Calculated properties

r²SCAN+rVV10 run on orthorhombic InSb3 (indium antimonide) (space group Amm2) finished: 5s-projected local density of states at the Fermi level per eV per indium atom = 0.073, 5p-projected local density of states at the Fermi level per eV per indium atom = 0.13, 5s-projected local density of states at the Fermi level per eV per antimony atom = 0.030, 5p-projected local density of states at the Fermi level per eV per antimony atom = 0.25
r²SCAN+rVV10 run on Rb2NaCaBr5 (space group Cmc21) finished: DOS effective mass m_d* of the conduction band = 0.39 m₀, effective conduction band density of states (300 K) = 6.2e+18 cm^-3, energy offset of the second conduction band from the first = 0.15 eV, valence-band hole effective mass = 14 m₀, valence band DOS mass = 12 m₀, N_v at 300 K = 1.1e+21 cm^-3
GW (G0W0 from r²SCAN) run on rhombohedral Bi2Se2Te (space group R3m) finished: computed direct band gap = 0.83 eV, quasiparticle renormalization factor Z at the VBM = 0.76, quasiparticle residue at the bottom of the conduction band = 0.79; vs measured: Bi2Se2Te (alloy, R-3m): band gap 0.25 eV (ARPES at 10-80 K)
r²SCAN+rVV10 run on monoclinic Br6CeTe4 (space group C2/m) finished: ⟨V_Bader⟩(Ce) = 18.7 Å³, ⟨V_Bader⟩(Te) = 36.5 Å³, ⟨V_Bader⟩(Br) = 38.9 Å³
r2SCAN meta-GGA run on Sc5W2C7 (space group Cmmm) finished: ħω_p = 2.53 eV, RMS Fermi velocity = 3.95 ×10⁵ m/s, λ × ρ_0 = 34.8 ×10⁻¹⁶ Ω m², lowest free-carrier plasma energy = 1.34 eV, ω_p,max = 2.99 eV, ρλ product along the best axis = 25.0 ×10⁻¹⁶ Ω m²
r2SCAN meta-GGA run on LaYRh2In4 (space group Amm2) finished: second-order elastic constant C44 = 14.6 GPa, second-order elastic constant C55 = 46.7 GPa, second-order elastic constant C66 = 66.9 GPa
r²SCAN with spin–orbit coupling run on TlHgBr2F (space group P21/m) finished: energy separation of the spin-split valence bands = 0.00 meV, spin-splitting parameter α of the valence band = 0.00 eV Å, spin splitting of the conduction band = 0.00 meV, spin-splitting parameter α of the conduction band = 0.00 eV Å
r2SCAN meta-GGA run on La2GeSi3 (space group Imm2) finished: dip position in the reflection spectrum = 440 nm, reflectance at the local minimum of the reflection spectrum = 46 %
r2SCAN meta-GGA run on monoclinic LiCa4F10 (lithium calcium fluoride) (space group C2/m) finished: 2p-projected electron count per F site in the occupied bands = 5.7, occupied F 2p band center relative to the valence band maximum = -1.23 eV
r2SCAN meta-GGA run on tetragonal Ta-Fe-Pt compound TaFe2Pt (space group I-4m2) finished: crystal density = 14.4 g/cm3
r2SCAN meta-GGA run on tetragonal Hf-Nb-Zn compound Hf2NbZn (space group P4/mmm) finished: shortest Hf–Nb distance = 2.91 Å, shortest Hf–Zn distance = 2.91 Å
HSE06 hybrid DFT run on Ti6AsN4 (space group Cmcm) finished: computed band-gap energy = 0.00 eV
r2SCAN meta-GGA run on orthorhombic TaVB4 (tantalum vanadium boride) (space group Immm) finished: abs(m_spin) on V (SOC) = 0.74 Bohr magnetons
r²SCAN+rVV10 run on monoclinic TiSnSe4 (titanium tin selenide) (space group P2/m) (remark: metallic, and in good metals electrons carry most of the heat) finished: bulk/shear modulus ratio = 2.23, longitudinal sound velocity = 3.17 km/s, speed of sound (transverse waves) = 1.68 km/s, average acoustic velocity = 1.88 km/s, T_D = 192 K, κ_L,min = 0.43 W m⁻¹ K⁻¹
r2SCAN meta-GGA run on orthorhombic La-Ni-Al compound La6Ni2Al (space group Immm) finished: 3p-projected electron count per Al site in the occupied bands = 2.1, Al 3p-band center vs. E_F (occupied states) = -1.47 eV
r²SCAN+rVV10 run on Ce4MnBr5 (space group C2/m) finished: separation of the two highest valence bands in the VBM spin channel = 0.00 eV
r²SCAN+rVV10 shifted to the HSE06 gap run on orthorhombic K2LiMgCl5 (potassium lithium magnesium chloride) (space group Cmc2_1) finished: direct absorption edge (α = 1 μm⁻¹) = 6.59 eV, computed absorption onset relative to the band gap = 0.28 eV, direct absorption edge (α = 10 μm⁻¹) = 7.62 eV, absorption coefficient at 589 nm from direct transitions = 0.00 per μm, photovoltaic efficiency limit of a 0.5 μm film from direct optical transitions = 0.0 %
r²SCAN+U run on triclinic CeTi2O5 (cerium titanium oxide) (space group P-1) finished: energy above the convex hull = 65 meV/atom, crystal density = 4.81 g/cm3
r2SCAN meta-GGA run on orthorhombic MgNiSi3 (magnesium nickel silicide) (space group Cmmm) (remark: elastically unstable) finished: second-order elastic constant C11 = 224 GPa, second-order elastic constant C12 = 92.5 GPa, second-order elastic constant C13 = 30.2 GPa, second-order elastic constant C22 = 266 GPa, second-order elastic constant C23 = 62.9 GPa, second-order elastic constant C33 = 182 GPa
r²SCAN+rVV10 run on trigonal CI2Sc2 (space group P-3m1) finished: DOS effective mass m_d* of the conduction band = 2.4 m₀, effective conduction band density of states (300 K) = 9.3e+19 cm^-3, energy offset of the second conduction band from the first = 2.36 eV, valence-band hole effective mass = 0.50 m₀, valence band DOS mass = 1.1 m₀, N_v at 300 K = 2.7e+19 cm^-3
r2SCAN meta-GGA run on tetragonal Pd-In-Bi compound Pd7InBi2 (space group I4/mmm) finished: volume = 18.8 Å³ per atom
r²SCAN+U run on TlMnInF6 (space group P-31c) finished: main component V_zz of the EFG tensor at Tl = -2.98 ×10²¹ V/m², EFG asymmetry parameter η at the Tl site = 0.00, main component V_zz of the EFG tensor at Mn = 1.64 ×10²¹ V/m², EFG asymmetry parameter η at the Mn site = 0.00, Mn NQCC (absolute value) = 13.1 MHz, highest nuclear quadrupole resonance frequency of manganese = 3.93 MHz
r2SCAN meta-GGA run on monoclinic KLiRhF5 (potassium lithium rhodium fluoride) (space group C2/c) finished: hole effective mass along the c axis = 1.6 m₀
r²SCAN with spin–orbit coupling run on monoclinic O3PdS (space group P2_1/m) finished: energy separation of the spin-split valence bands = 0.00 meV, spin-splitting parameter α of the valence band = 0.00 eV Å, spin splitting of the conduction band = 0.00 meV, spin-splitting parameter α of the conduction band = 0.00 eV Å
r2SCAN meta-GGA run on orthorhombic Ti-Sn compound TiSn (space group Pnma) finished: 3d-projected electron count per Ti site in the occupied bands = 3.0, Ti 3d-band center vs. E_F (occupied states) = -1.61 eV, 5s-projected electron count per Sn site in the occupied bands = 1.4, Sn 5s-band center vs. E_F (occupied states) = -8.20 eV, 5p-projected electron count per Sn site in the occupied bands = 3.0, Sn 5p-band center vs. E_F (occupied states) = -3.36 eV
r2SCAN meta-GGA run on monoclinic NaPr2OsO6 (sodium praseodymium osmium oxide) (space group P2_1/c) finished: second-order elastic constant C11 = 191 GPa, second-order elastic constant C12 = 101 GPa, second-order elastic constant C13 = 75.9 GPa, second-order elastic constant C22 = 193 GPa, second-order elastic constant C23 = 88.3 GPa, second-order elastic constant C33 = 196 GPa
r²SCAN+rVV10 run on rhombohedral AuBr4Cs8I3 (space group R-3m) finished: formation enthalpy = -1.69 eV atom⁻¹
r2SCAN meta-GGA run on hexagonal Ba-Zn-Bi compound Ba3Zn3Bi (space group P6_3/m) finished: dip position in the reflection spectrum = 580 nm, reflectance at the local minimum of the reflection spectrum = 43 %
r2SCAN meta-GGA run on orthorhombic Ti3Pd4Si4 (titanium palladium silicide) (space group Immm) finished: worst-axis resistivity scaling figure of merit ρ_0 × λ = 79.8 ×10⁻¹⁶ Ω m²
r2SCAN meta-GGA run on tetragonal Fe-Pt-Ga compound Fe2Pt9Ga (space group P4/mmm) finished: magnetic moment = 0.00 μB/atom
r2SCAN meta-GGA run on triclinic AgPdF6 (silver palladium fluoride) (space group P-1) finished: fully spin-polarised energy range at the top of the valence band = 0.16 eV, CBM offset between the two spin channels = 1.27 eV
r2SCAN meta-GGA run on TaNb2Tc3 (space group P4/mmm) finished: avg. Bader charge (Ta) = 1.04 e, avg. Bader charge (Nb) = 1.02 e, avg. Bader charge (Tc) = -1.03 e